optB88-vdW run on rhombohedral ordered Ga0.8Al0.2As [R3m], (11-20)-oriented surface, thickness t = 6.1 Å finished: E_vac − E_VBM = 5.09 eV
rev-vdW-DF2 run on rhombohedral CuZn [R-3m], (10-10)-oriented surface, thickness t = 6.0 Å finished: vacuum work function = 4.65 eV
revPBE+D3(BJ) run on rhombohedral MgZnSi2O6 [R3], neutral O vacancy (VO) (next to 1 Mg and 2 Si), 40-atom supercell, elemental reference states (remark: doubtful: it includes the strain energy of another functional's geometry) finished: formation energy = 6.32 eV
PBE+D3(BJ) run on WS2 [Pmn21], sheet, 1 layer (remark: doubtful) finished: vacuum work function = 5.58 eV [expt.: WS2 (2H monolayer, P63/mmc): work function = 4.95 eV (monolayer, doped, UPS)]
GGA-PBEsol run on MoW2Fe3Ge2 [Pmmm] finished: calculated electronic band gap = 0.00 eV
GGA-PBEsol run on orthorhombic ordered K0.6Na0.4Cl [Immm], (010)-oriented surface, thickness t = 6.1 Å finished: calculated electronic band gap = 4.97 eV
HSE06@PBE run on trigonal ordered Mg0.5Zn0.5O [P3m1], (11-20)-oriented surface, thickness t = 9.9 Å finished: calculated electronic band gap = 3.75 eV [expt.: Mg0.5Zn0.5O (alloy): band gap = 4.5 eV (film)]
PET-MAD-S 1.6 (machine-learned potential) run on tetragonal Pt6ZnAl [P4/mmm], Ga at the Al position (GaAl), substituted fraction x = 1/4 finished: substitutional energy = 1.05 eV
MACE-MPA-0 (machine-learned potential) run on SrCo2As2 [I4/mmm], neutral As vacancy, 25-atom cell, from the pure elements finished: formation energy = 2.87 eV
r²SCAN run on tetragonal Th3Si2 [P4/mbm], (101)-oriented surface, thickness t = 5.4 Å finished: mean nearest-neighbor separation = 2.768 Å, extent of the slab's atomic coordinates along the surface normal = 4.434 Å, smallest interatomic separation = 2.428 Å
PBEsol+D3 run on monoclinic SiC [Cm], Al at the Si position (AlSi) (site 6 of 6), substituted fraction x = 1/12 (remark: doubtful) finished: net magnetic moment of the simulation cell (spin only) = 0.491 Bohr magnetons, maximum atom-resolved spin moment = 0.084 Bohr magnetons
PET-OMat-S (machine-learned potential) run on Cd2ZnSeTe2 [P3m1], (11-20) surface, 8.8 Å film finished: γ_surf = 0.20 J/m2
PBE+D3(BJ) run on BiSbSe2Te [R3m], sheet, 2 layers finished: conduction band minimum below the vacuum level = 4.73 eV
GGA-PBEsol run on rhombohedral CdZnSn2O6 [R3] finished: heat of formation = -1.41 eV per atom
LDA run on pyrite-type AuSb2, Ag at the Au position (AgAu), substituted fraction x = 1/8 finished: substitutional energy = 0.53 eV
AM05 run on epsilon-Lu2S3, (0001)-oriented surface, thickness t = 9.0 Å (remark: doubtful: it includes the strain energy of another functional's geometry) finished: γ_surf = 0.15 J/m2
PET-MAD-S 1.6+D3(BJ) (machine-learned potential) run on beta-V2O5, isolated sheet, 1L finished: cleaving energy = 0.35 J/m2
LDA run on trigonal MoSTe [P-3m1], isolated sheet, 3-layer slab (remark: doubtful) finished: vacuum work function = 3.72 eV
rev-vdW-DF2 run on trigonal Pt6SeS5Te6 [P31m] (remark: doubtful: it includes the strain energy of another functional's geometry) finished: alloy formation enthalpy from the P-3m1 parent compounds PtSTe and PtSeTe = 1.360 meV atom⁻¹
HSE03 run on monoclinic ordered SnS0.75Se1.25 [Pm] finished: calculated minimum vertical band gap = 1.306 eV
GGA-PBE run on Fe2Co4Ni, (100) thin film, approximately 10 Å thick, indexed in the ordered unit cell, with Pt on the outermost Co sites finished: net spin moment = 1.63 μB/atom
GGA-PBE run on rhombohedral PbSi4C5 [R3m] finished: a = 3.215 Å, c-axis length = 40.03 Å
GGA-PBE run on ZnO, (10-10) thin film, thickness ~14 Å, Cd replacing the outermost Zn atoms finished: E_vac − E_VBM = 4.99 eV
MEAM (force field) run on orthorhombic MnFe2Co2 [Immm] (remark: without LO-TO splitting) finished: highest phonon wavenumber at q = 0 (without LO–TO splitting) = 263 cm⁻¹
SevenNet-l3i5+D3(BJ) (machine-learned potential) run on rhombohedral ScCdInO4 [R3m], (11-20)-oriented surface, thickness t = 8.5 Å finished: γ_surf = 1.18 J/m2
PBE0@PBE run on rutile SnO2, neutral O vacancy (VO), supercell of 24 atoms finished: calculated widest band gap in the vicinity of the Fermi level = 2.197 eV, calculated occupied-unoccupied gap = 2.197 eV [expt.: undoped SnO2 (rutile, P42/mnm): band gap = 3.7 eV (0 K)]
r²SCAN run on Mo3S4Se2 [Cm] (remark: doubtful) finished: effective mass of electrons = 0.60 m_0
GGA-PBE run on TaNbCN [Cm], (010) surface, 6.0 Å film finished: DOS near E_F (about ±0.2 eV) = 0.663 states/eV per atom
GGA-PBE run on hexagonal ZrMoN2 [P-6m2] finished: a = 3.007 Å, c-axis length = 5.640 Å, density = 8.092 g/cm³, mean nearest-neighbor separation = 2.200 Å, smallest interatomic separation = 2.161 Å
GGA-PBE run on cubic ordered Cs0.5Rb0.5 [Pm-3m] finished: DOS near E_F (about ±0.2 eV) = 1.090 states/eV per atom, mean carrier speed at the Fermi energy = 5.324 10⁵ m/s
GGA-PBEsol run on monoclinic ZrO2 [P21/c], (001)-oriented surface, thickness t = 10.6 Å finished: E_vac − E_VBM = 7.20 eV
GGA-PBEsol run on CdHgZn2S4 [Pm] finished: a = 6.822 Å, b lattice parameter = 3.946 Å, c-axis length = 6.914 Å, density = 5.402 g/cm³, mean nearest-neighbor separation = 2.370 Å, angle between the a and c axes of the conventional cell = 109.2 deg